When Os in P63/mmc (+2% uniaxial strain along [11-20]) is calculated with PBEsol, the cell volume per atom is 14.1 Å³ per atom. Measurements on unstrained Os (P63/mmc) find a volume of 13.99 Å³/atom (diffraction).